{"formula": "TlGa(SO4)2", "sg": "P-3", "xc": "r2SCAN", "static dielectric constant κ": 10.1}
{"formula": "CaB2O4", "sg": "Pbcn", "xc": "r2SCAN", "static dielectric constant κ": 7.3}
{"formula": "Tl2ZnGeTe4", "sg": "I-42m", "xc": "r2SCAN+rVV10", "static dielectric constant κ": 30.3}
{"formula": "HgAlS2", "sg": "P21/c", "xc": "r2SCAN+rVV10", "static dielectric constant κ": 11.4}
{"formula": "TiO(C2O4)", "sg": "Imm2", "xc": "r2SCAN+rVV10", "static dielectric constant κ": 9.4}
{"formula": "Cu5AuTa2Se8", "sg": "P-42m", "xc": "r2SCAN+rVV10", "static dielectric constant κ": 7.3}
{"formula": "NaLi2TaS4", "sg": "I-42m", "xc": "r2SCAN", "static dielectric constant κ": 7.1}
{"formula": "NaLiZnS2", "sg": "P3m1", "xc": "r2SCAN", "static dielectric constant κ": 8.9}
{"formula": "thallium magnesium chloride (TlMgCl3)", "sg": "Pnma", "xc": "r2SCAN+rVV10", "static dielectric constant κ": 16.0}
{"formula": "BaMg2F6", "sg": "P4/mmm", "xc": "r2SCAN", "static dielectric constant κ": 6.3}
{"formula": "LiYS2", "sg": "R-3m", "xc": "r2SCAN", "static dielectric constant κ": 18.4}
{"formula": "rhombohedral bismuth triiodide", "sg": "R-3", "xc": "r2SCAN+rVV10", "static dielectric constant κ": 12.7, "lab value": "static permittivity 54 (in the basal plane)"}
{"formula": "WMoO6", "sg": "P21", "xc": "r2SCAN+rVV10", "static dielectric constant κ": 32.6}
{"formula": "Mg2SiTe4", "sg": "Pnma", "xc": "r2SCAN", "static dielectric constant κ": 12.0}
{"formula": "Tl2HgBr4", "sg": "P4/mmm", "xc": "r2SCAN+rVV10", "static dielectric constant κ": 31.5}
{"formula": "orthorhombic AgSCN", "sg": "Pnnm", "xc": "r2SCAN", "static dielectric constant κ": 7.4}
{"formula": "PbBiScSe4", "sg": "P2/m", "xc": "r2SCAN+rVV10", "static dielectric constant κ": 154.0}
{"formula": "rubidium uranate (Rb2UO4)", "sg": "I4/mmm", "xc": "r2SCAN", "static dielectric constant κ": 11.2}
{"formula": "Rb2ScReO6", "sg": "Fm-3m", "xc": "r2SCAN", "static dielectric constant κ": 79.7}
{"formula": "PbGeBr2Cl2", "sg": "Pm", "xc": "r2SCAN+rVV10", "static dielectric constant κ": 16.2}
{"formula": "CsLiHf2S5", "sg": "C2/m", "xc": "r2SCAN+rVV10", "static dielectric constant κ": 17.0}
{"formula": "BiRhSe", "sg": "P213", "xc": "r2SCAN+rVV10", "static dielectric constant κ": 34.8}
{"formula": "K2ScReO6", "sg": "Fm-3m", "xc": "r2SCAN", "static dielectric constant κ": 47.0}
{"formula": "α-gallium fluoride", "xc": "r2SCAN", "static dielectric constant κ": 6.1}
{"formula": "rhombohedral sodium azide", "xc": "HSE06", "static dielectric constant κ": 5.2, "lab value": "static permittivity 6.4"}
{"formula": "BaLa2BeO5", "sg": "I4/mcm", "xc": "r2SCAN", "static dielectric constant κ": 25.6}
{"formula": "Cu2AuVSe4", "sg": "P-42m", "xc": "r2SCAN", "static dielectric constant κ": 8.7}
{"formula": "TlCa2AsTe4", "sg": "Cm", "xc": "r2SCAN+rVV10", "static dielectric constant κ": 87.6}
{"formula": "rhombohedral potassium iodate", "xc": "r2SCAN", "static dielectric constant κ": 9.3, "lab value": "KIO3 (P1): static permittivity 16.85 (298 K, at 2 MHz)"}
{"formula": "actinium oxybromide (AcOBr)", "sg": "P4/nmm", "xc": "r2SCAN+D4", "static dielectric constant κ": 12.6}
{"formula": "Be2SnF6", "sg": "C2", "xc": "r2SCAN+rVV10", "static dielectric constant κ": 6.0}
{"formula": "BaGeP2S6", "sg": "P21", "xc": "r2SCAN+rVV10", "static dielectric constant κ": 11.0}